First-principles data

According to PBEsol, In2B3AsSb4 (R3m, #160) has a volume of 22.6 Å³ per atom. At the PBEsol level, TaY3Se7 (Cmcm, #63) shows a volume of 25.7 Å³ per atom. At the r2SCAN level, Cu4Ca3Sr (P3m1, #156) shows a volume of 27.6 Å³ per atom. At the rVV10 level, Zr2WTaS8 (P3m1, #156) shows a volume of 21.1 Å³ per atom. According to PBEsol, Bi2UO6 (P-3m1, #164) (+0.5% biaxial strain parallel to (0001)) has a volume of 13.8 Å³ per atom. At the PET-OMAD-S (machine-learned potential) level, Zr7Hf (Immm, #71) shows a volume of 22.2 Å³ per atom. At the optPBE-vdW level, Cu2ZrTe3 (P21/m) shows a volume of 27.2 Å³ per atom. At the r2SCAN level, InGaO3 (P61) (-2% uniaxial strain along [0001]) shows a volume of 15.8 Å³ per atom. In experiments on unstrained InGaO3 (P63/mmc), the volume is 11.42 Å³/atom (diffraction). At the AM05 level, rutile tin(IV) oxide (P4_2/mnm, #136) (-1.5% biaxial strain parallel to (100)) shows a volume of 12.1 Å³ per atom. Experiment gives unstrained SnO2 (P42/mnm) a volume of 11.91 Å³/atom (diffraction). According to r2SCAN, AcLaTl2Te3Se (C2/m) (-1% biaxial strain in the (001) plane) has a volume of 37.8 Å³ per atom. According to PBEsol, Sn2AuPt9 (P4/mmm, #123) has a volume of 15.9 Å³ per atom. At the HISS level, YGeSi (Cmcm) shows a volume of 20.6 Å³ per atom. According to PET-MAD-S 1.6 (machine-learned potential), Zn2Ag5 (P-1, #2) has a volume of 16.4 Å³ per atom. At the rVV10 level, C22H16N2 (P2_1/c, #14) (under an applied pressure of 2 GPa) shows a volume of 8.8 Å³ per atom. As measured, C22H16N2 (P21/c) at ambient pressure has a volume of 10.29 Å³/atom (120 K, diffraction). At the r2SCAN level, Co4YNaO8 (F-43m, #216) shows a volume of 10.5 Å³ per atom. According to HSE06, C15 Ni2Sc has a volume of 13.5 Å³ per atom. Measurements on Ni2Sc (Fd-3m) find a volume of 13.84 Å³/atom (diffraction).